DFT results

At the r2SCAN+D3(BJ) level, the AlInPSb (11-20) surface (P3m1) (8.5 Å film) shows an E_vac − E_CBM of 3.93 eV. At the PBE level, the La3O6Y (11-20) surface (P3m1) (3.8 Å film) shows a valence band maximum below the vacuum level of 4.09 eV. According to SevenNet-l3i5 (machine-learned potential), the (100) surface of HfZrO4 (Pmmn) (5.4 Å film) has a surface energy σ of 1.60 J/m2. At the PET-MAD-S 1.6+D3(BJ) (machine-learned potential) level, ordered In0.4Al0.6As (R3m) shows a G_Hill of 33.02 GPa, a Hill-averaged Young's modulus of 84.67 GPa, a C11 of 114.1 GPa, a C12 of 42.81 GPa, a C13 of 35.15 GPa and a C33 of 129.0 GPa. At the PBEsol+D3(BJ) level, Al2GaInS6 (R3) (remark: doubtful: it includes the strain energy of another functional's geometry) shows a mixing enthalpy with respect to R3c GaAlS3 and R3c InAlS3 of 4.523 meV atom⁻¹. According to PBE, the Ge2Si (001) surface (Cmcm) (9.9 Å film, hydrogen-capped) has a valence band maximum below the vacuum level of 4.43 eV. At the PBEsol level, the (100) surface of CaMnFeP2 (I-4m2) (3.8 Å film) (remark: doubtful) shows an E_vac − EF of 4.04 eV. According to LDA, a 2D sheet of SbScTe3 (P2/m) (2 layers) has a calculated energy band gap of 0.29 eV. According to LDA, GST124 (GeSb2Te4) (R3m) has a mean atomic volume of 29.8 A^3/atom. According to r²SCAN, a neutral In-site vacancy in a sheet of GeIn2Te4 (28-atom cell) has a vertical height h between the lowest and highest atoms of 10.51 Å, an average nearest-neighbor outward relaxation at the defect site of -0.125 Å and a maximum host-atom displacement of 0.395 Å. At the PBEsol+D3 level, GeO2 (P1) (remark: doubtful: it includes the strain energy of another functional's geometry) shows a ΔHf of -1.44 eV per atom. When GeO2 (phase not stated) is measured, the formation enthalpy is -128.1 kcal/mol, or -1.852 eV/atom (298 K, apparently amorphous form, combustion calorimetry). At the r2SCAN+rVV10 level, a sheet of FeC2N2S2 (C2/m) (2 layers) shows a magnetic moment of 0.57 μB/atom. According to PBE, a Ga-for-Si substitution (site 2 of 6) in C5GeSi6 (Cm) (16.7% Ga) has a N(E) within ~0.4 eV of EF of 0.089 states/eV per atom. According to AM05, NaLiNb2O6 (R3) has a ΔHf of -2.55 eV per atom. According to HSE06@PBE, the (110) surface of zinc-blende InP (F-43m) (10.5 Å film) has a calculated lowest direct bandgap of 1.622 eV. In the lab, bulk InP (cubic, F-43m) shows a band gap of 1.34 eV (293 K). According to PBEsol, a neutral Mg-site vacancy in CdMgO3Zn (P21) (24-atom cell) has an average nearest-neighbor outward relaxation at the defect site of 0.181 Å and a maximum host-atom displacement of 0.355 Å. At the PW91 level, the (110) surface of InAlN2 (I-42d) (10.0 Å film) shows an E_vac − E_CBM of 4.31 eV. According to HSE06@PBE, GaIn5S2Se4 (Cm) has a calculated energy band gap of 1.18 eV. At the PBEsol level, BiP3Pt2 (P21) shows a P–neighbour distance averaged over the 4 closest atoms of 2.427 Å and a Bi–neighbour distance averaged over the 4 closest atoms of 2.630 Å. According to PBE, sodium cuprate(III) (NaCuO2) (C2/m) has a lattice parameter a of 6.665 Å, a b lattice parameter of 2.771 Å, a c of 6.121 Å, a ρ_calc of 4.032 g cm⁻³, a mean nearest-neighbor separation of 1.992 Å and a Na–neighbour distance averaged over the 6 closest atoms of 2.419 Å. As measured, NaCuO2 (C2/m) has a = 6.351, b = 2.747, c = 6.103 Å (powder, time-of-flight neutron diffraction, on the paper's own axes). According to PBEsol, the (11-20) surface of CuPt-ordered GaAlAs2 (R3m) (6.0 Å film) has an E_vac − E_CBM of 5.01 eV. According to PBE, the ordered AlP0.6As0.4 (100) surface (Imm2) (3.9 Å film) (remark: doubtful: it includes the strain energy of another functional's geometry) has a surface energy σ of 0.65 J/m2. At the r²SCAN level, ordered PtGe0.5Si0.5 (Pmc21) shows a N(E) within ~0.4 eV of EF of 0.245 states/eV per atom. At the r²SCAN level, ordered ZnSe0.5Te0.5 (R3m) shows a calculated energy band gap of 1.04 eV. Experiment gives ZnSe0.5Te0.5 (alloy, F-43m) a band gap of 2.12 eV.